Calculations on LiGaSnO4 (space group P4122, No. 91) with HSE06 yield a calculated band gap of 4.76 eV. With DD-RSH-CAM with spin-orbit coupling, we obtain for monoclinic GaTe a calculated band gap of 1.60 eV. When it is measured, the band gap is 1.66 eV (monoclinic layered, photoluminescence). Calculations on Li2BeCl4 (space group Fd-3m, No. 227) with evGW0 yield a calculated band gap of 9.31 eV. Calculations on Zn4SiTe6 (space group C222, No. 21) with an optimally tuned hybrid with spin-orbit coupling yield a calculated band gap of 1.85 eV.